Crystal & Space group & System & Method & Remark & Result & experiment \\
\hline
AlInAsSb & P3m1, No. 156 & - & PET-MAD-S 1.6 (machine-learned potential) & - & volume 28.9 Å³/atom & - \\
Al$_{2}$NiRu & P4mm, No. 99 & +1.5% strain applied along the [001] axis & RPBE & - & volume 13.2 Å³/atom & - \\
NiPd$_{2}$RuGe$_{2}$ & P-4m2, No. 115 & (001)-plane biaxial strain: +0.5% & DFT-PBE & - & density of states within about 0.2 eV of the Fermi level 0.757 states/eV per atom & - \\
AlCuAg & P3m1, No. 156 & under 3 GPa pressure & LDA (VWN) & - & calculated band gap 0.00 eV & - \\
Ga$_{2}$Au$_{2}$SSe$_{3}$ & P3m1, No. 156 & - & RPBE+D3 & - & calculated band gap 0.00 eV & - \\
GaInSeTe & R3m, No. 160 & (0001)-plane biaxial strain: +0.5% & PET-OMAD-S+D3(BJ) (machine-learned potential) & - & lowest optical phonon at the zone centre (negative if imaginary) 29.41 cm⁻¹ & - \\
SnSiO4 & P-421m & - & PBE+D3 & - & calculated smallest direct gap 1.527 eV & - \\
Ni$_{2}$CoFeB$_{4}$ & Pmm2, No. 25 & ordering with Pmm2 symmetry, 20% of pairs unlike & DFT-PBE & - & volume 8.0 Å³/atom & - \\
ReMo$_{3}$S$_{8}$ & Imm2, No. 44 & under biaxial strain of +1.5% in the (010) plane, other dimensions fixed & GFN1-xTB (tight binding) & doubtful: it relaxed to a cell whose proportions differ from the given one's by over 8% & density of states within about 0.4 eV of the Fermi level 0.232 states/eV per atom; energy relative to the unstrained cell 4.428 meV/atom; mean in-plane stress, positive in tension 2.636 GPa & - \\
ZrGa2-type Al$_{2}$Ti & - & +1% strain applied along the [010] axis & PET-OMAD-S (machine-learned potential) & - & lowest optical phonon at the zone centre (negative if imaginary) 209.9 cm⁻¹ & - \\
SnSi$_{4}$C$_{2}$Ge$_{3}$ & Cm, No. 8 & (001)-plane biaxial strain: +1% & MACE-MPA-0 (machine-learned potential) & - & volume 17.9 Å³/atom & - \\
Hf$_{2}$YKO$_{6}$ & I-42m, No. 121 & - & AM05 & - & hole mass (harmonic mean over directions) 1.211 m_e & - \\
ordered Na$_{0.25}$Li$_{1.75}$O & Cm, No. 8 & - & LAK & doubtful: it includes the strain energy of another functional's geometry & formation energy -1.93 eV/atom & - \\
alpha-Sn & Fd-3m & at 3 GPa & DFT (LDA) & - & volume 32.1 Å³/atom & Sn (Fd-3m) at ambient pressure: volume = 34.19 Å³/atom (diffraction) \\
alpha-MoO3 & Pnma & +1% uniaxial strain along [100] & r2SCAN+rVV10 & - & calculated smallest direct gap 2.953 eV & MoO3 (orthorhombic alpha-MoO3, Pnma): smallest direct gap = 3.2 eV (nanostructure, diffuse reflectance spectroscopy) \\
ordered PtGe$_{0.5}$Si$_{0.5}$ & Pmc2$_{1}$, No. 26 & - & MACE-MPA-0 (machine-learned potential) & - & bulk modulus 170 GPa & - \\